When La6As2PSb3 in C2/m is calculated with PET-MAD-S 1.6 (machine-learned potential), the energy of formation is -1.6 eV per atom.
We ran GGA-PBEsol on BaLa2SnO6 in R3 and found that its mean electron mass is 0.52 electron masses.
We ran r²SCAN on CsKSn2O3 in C2 (remark: without LO-TO splitting) and found that its top optical phonon is 668 cm⁻¹.
We ran LDA on Pb6SnS7 in R-3m (remark: doubtful: it includes the strain energy of another functional's geometry) and found that its energy of formation is -0.6 eV per atom.
When W2IrRu in Cmmm is calculated with PET-OMAD-S (machine-learned potential), the volume is 15 Å³ per atom.
When CdSnSSe in P-6m2 is calculated with PBEsol+U, the volume is 23 Å³ per atom.
When VRuCoSi3 in R3m (biaxially strained by -1% in the (0001) plane) is calculated with HISS, the density of states within about 0.2 eV of the Fermi level is 0.325 states/eV per atom, the energy relative to the unstrained cell is 3.035 meV/atom and the mean in-plane stress, positive in tension is -3.621 GPa.
When TeO2 in Fdd2 ([100]–[010] shear strain: +3%) is calculated with HSE, the calculated smallest direct gap is 5.194 eV, the energy relative to the unstrained cell is 5.004 meV/atom and the shear stress is 3.281 GPa. In the lab, unstrained TeO2 (alpha-TeO2 (paratellurite), P41212) shows a smallest direct gap of 3.79 eV (powder, diffuse reflectance spectroscopy).